First-principles data

## CaHfTiPt2 (space group I-4m2)
HSE06 results
near-Fermi-level density of states (DOS, window half-width ≈ 0.2 eV): 0.400 states/eV per atom
Voigt–Reuss–Hill shear modulus: 41.08 GPa
Hill-averaged Young's modulus: 110.5 GPa
elastic constant C11: 181.2 GPa
elastic constant C12: 89.53 GPa
elastic constant C13: 93.42 GPa

## NaCl-type cadmium selenide, +2% biaxial strain in the (001) plane, other dimensions held
HSE06 results
minimum optical phonon frequency ω_min at the Γ point (imaginary modes negative): 43.12 cm-1

## monoclinic In₂Ga₂S₃Se (space group Cm)
rVV10 results
V/N: 25.7 Å^3/atom

## tetragonal CdSn₃Se₄ (space group P4/mmm), +1.5% shear strain between [100] and [001]
r2SCAN results
remark: without LO-TO splitting
highest optical phonon frequency at Γ: 148 cm-1

## cubic ZnPtSn (space group F4̄3m)
LDA results
minimum optical phonon frequency ω_min at the Γ point (imaginary modes negative): 143.5 cm-1

## orthorhombic tin monosulfide (space group Pnma), at 3 GPa
r²SCAN+rVV10 results
V/N: 22.7 Å^3/atom
measured: SnS (Pnma) at ambient pressure: volume 24.54 Å³/atom (diffraction)

## tetragonal Cu₂AlBSe₄ (space group I4̄)
PBEsol results
low-frequency dielectric constant: 10.6

## V3Mo2 (space group I4/mmm)
PET-OMAD-S (machine-learned potential) results
elastic constant C44: 22.21 GPa
Poisson's ratio (Voigt–Reuss–Hill average): 0.409
polycrystalline longitudinal sound velocity: 5.535 km s⁻¹
polycrystalline transverse sound velocity: 2.174 km s⁻¹
Debye temperature from elastic wave velocities: 305.8 K

## monoclinic molybdenum diarsenide (space group C2/m), +1.6% biaxial strain in the (001) plane, other dimensions held
LDA results
near-Fermi-level density of states (DOS, window half-width ≈ 0.2 eV): 0.413 states/eV per atom

## tetragonal NbSiP (space group P4/nmm)
HSE06 results
B_0: 186 GPa

## D019 Mn₃Ge, -2.25% uniaxial strain along [0001]
HISS results
remark: doubtful
minimum optical phonon frequency ω_min at the Γ point (imaginary modes negative): 81.51 cm-1

## YSc2In2N5 (space group I4/mmm)
r2SCAN results
ΔH_f: -1.19 eV atom⁻¹

## rhombohedral H₄PbNCl₃ (space group R3)
PBEsol results
B_0: 28 GPa

## cubic TiAgCu₂ (space group Fm3̄m)
r2SCAN results
ΔH_f: 0.02 eV atom⁻¹

## D03 Fe₃Ga, at 6 GPa
LDA results
remark: without LO-TO splitting
highest optical phonon frequency at Γ: 296 cm-1

## monoclinic arsenic triselenide (space group C2/m), -1.5% uniaxial strain along [010]
PBE0 results
computed minimum direct band gap: 1.728 eV
measured: unstrained As2Se3 (phase not stated): smallest direct gap 2.2 eV (single crystal, optical absorption and photoconduction)

## orthorhombic CSi₅ (space group Imm2)
PET-OMAD-S (machine-learned potential) results
ΔH_f: 0.10 eV atom⁻¹

## BaTa2O6 (space group P-31m)
r2SCAN results
hole effective mass (harmonic mean over directions): 1.109 m_0

## orthorhombic MgVO₃ (space group Cmcm), -2% uniaxial strain along [001]
HISS results
V/N: 13.5 Å^3/atom
measured: unstrained MgVO3 (Cmmm): volume 13.88 Å³/atom (diffraction)

## tetragonal NaTbO₂ (space group I4₁/amd), +1% biaxial strain in the (001) plane, other dimensions held
r2SCAN results
largest atomic spin magnetic moment: 5.884 μ_B
ΔE vs. the undeformed cell: 2.670 meV atom⁻¹
direction-averaged in-plane stress σ_ip (positive for tension): 3.018 GPa

## wurtzite BeSe (space group P63mc), +4.5% shear strain between [1-100] and [11-20]
GW (G₀W₀@r²SCAN) results
computed band gap: 4.29 eV
measured: unstrained BeSe (F-43m): band gap 4.2 eV

## Fr2ZnF4 (space group I4/mmm)
PET-MAD-S 1.6 (machine-learned potential) results
ΔH_f: -2.82 eV atom⁻¹

## Ba2CuZn (space group R3m)
LDA results
remark: without LO-TO splitting
highest optical phonon frequency at Γ: 186 cm-1

## La2TiNbGe2 (space group P-4m2), -1% biaxial strain in the (001) plane
HSE06 results
remark: without LO-TO splitting
highest optical phonon frequency at Γ: 279 cm-1